DFT results

| formula | space group | case | theory | remark | result | observed |
|---|---|---|---|---|---|---|
| Al1 As2 O6 Tl1 | P-3 | - | r2SCAN+rVV10 | - | formation energy -1.81 eV/atom | - |
| Mg4Co2GeO8 | P4/nmm | - | r2SCAN+U | - | density 4.61 g/cm³; energy above competing phases 12 meV/atom | - |
| BaNi2V2O8 | R-3 | - | HSE06 | - | calculated least direct gap 4.05 eV | - |
| Ge1 Te3 Tl2 | Pnma | - | HSE06 | - | calculated least direct gap 0.89 eV | - |
| In1 Ni1 Sn2 | P4/nmm | - | r2SCAN | - | bulk modulus 76 GPa | - |
| Li3Sc3Nb2C4 | R-3m | - | PBEsol | - | formation energy -0.48 eV/atom | - |
| Li11 Na4 Nb5 O20 | I-4 | - | HSE06 | - | magnetic moment 0.00 μB/atom | - |
| tetragonal BiOBr | P4/nmm | - | vdW-DF3-opt2 | - | volume 21.0 Å³/atom | volume 20.64 Å³/atom (diffraction) |
| AuInS2 | R-3m | - | r2SCAN+rVV10 | - | magnetic moment 0.00 μB/atom | - |
| U4PuN5 | Cm | - | r2SCAN | - | volume 14.8 Å³/atom | - |
| Ac2 Al1 O6 Ti1 | I4/mmm | - | HSE06 | - | volume 12.1 Å³/atom | - |
| Ba1 Co4 O12 Ra3 | Cm | - | r2SCAN+U | the crystal is unstable | energy to give off O2 -2.24 eV per molecule | - |
| Cs1 F6 Hg1 Tl1 | Pmmm | NSP calculation | r2SCAN+rVV10 | - | density 5.66 g/cm³; cohesive energy 3.11 eV/atom | - |
| Li1 P1 S4 Zn1 | P-42c | - | r2SCAN+rVV10 | - | volume 20.6 Å³/atom | Li1 P1 S4 Zn1 (I-4): volume 20.96 Å³/atom (diffraction) |
| Ge2 Li9 | C2/m | - | PBEsol | - | formation energy -0.27 eV/atom | - |
| Cu1 P2 Ru1 Ti2 | P-4m2 | - | r2SCAN+rVV10 | - | volume 13.4 Å³/atom | - |
| Ga2 Ti1 | I41/amd | - | r2SCAN | - | magnetic moment 0.00 μB/atom | - |
| kesterite-type Cu2ZnGeS4 | - | - | HSEsol | - | calculated band gap 2.04 eV | band gap 2.07 eV (300 K, optical transmission) |
| EuZnAsF | P4/nmm | - | r2SCAN | - | volume 18.6 Å³/atom | - |
| As1 Cs1 Li2 S4 | I-42m | - | r2SCAN+rVV10 | - | density 2.93 g/cm³; energy above competing phases 45 meV/atom; cohesive energy 3.38 eV/atom | - |
| C1 Cr2 La1 Si2 | P4/mmm | NSP calculation | r2SCAN | - | bulk modulus 163 GPa | - |
| MnHfN2 | I41/amd | - | r2SCAN | - | volume 11.3 Å³/atom | - |
| N2 Na1 V1 | Pna21 | - | PBE | - | calculated band gap 1.07 eV | - |
| Co1 Cu3 O6 | R-3 | - | r2SCAN+U | - | magnetic moment 0.20 μB/atom | - |